Calculated properties

r²SCAN+rVV10 gives ZrTeH2 (R-3m) (remark: without LO-TO splitting) a highest optical phonon frequency at Γ of 1221 cm^-1.
SG4 gives BaSi2 (P4332) (remark: without LO-TO splitting) a highest optical phonon frequency at Γ of 378 cm^-1. Experiment gives BaSi2 (orthorhombic, Pnma) a highest zone-centre phonon of 486 cm⁻¹ (film, Raman microscopy).